First-principles data

PBE run on WGeSi, film, in (110) orientation,, about 9 Å thick, with Sn for the outermost Ge finished: E_vac − EF = 4.40 eV
PBE run on Ta2B in Pbcn, (001) surface, 11.3 Å film finished: E_vac − EF = 3.47 eV
PBE run on RbC8 (rubidium graphite) in P6/mmm, #191, (10-10) facet, 17.2 Å film finished: E_vac − EF = 2.82 eV
r2SCAN run on Al (aluminium), film, in (0001) orientation,, about 7 Å thick finished: E_vac − EF = 3.91 eV
PBEsol run on NiAg2Al5 in Pmm2, #25, (110) facet, 7.0 Å film finished: E_vac − EF = 4.35 eV
r2SCAN run on Pt2Si (diplatinum silicide) in I4/mmm, #139, (101) facet, 9.8 Å film finished: E_vac − EF = 4.95 eV; vs experimental value: Pt2Si (I4/mmm): work function 5.6 eV (approximate mid-value of reported values)
PBEsol run on costibite CoSbS in Pmn21, (100) surface, 7.2 Å film finished: E_vac − EF = 4.84 eV
PBE run on Ag, (0001) film, about 7 Å thick, with Cu for the outermost Ag finished: E_vac − EF = 4.51 eV
PBE run on α-Ta2C in P-3m1, (10-10) surface, 13.4 Å film finished: E_vac − EF = 3.66 eV
r2SCAN run on β-Sn in I41/amd, (001) surface, 4.0 Å film (remark: doubtful) finished: E_vac − EF = 4.66 eV; vs experimental value: Sn (I41/amd): work function 4.42 eV
r2SCAN run on TiSnS2Se2 in C2/m, #12, isolated sheet, 1 layer finished: E_vac − EF = 6.00 eV
PBE run on Ru2Al3, film, in (001) orientation,, about 7 Å thick, with Cu for the outermost Al finished: E_vac − EF = 4.69 eV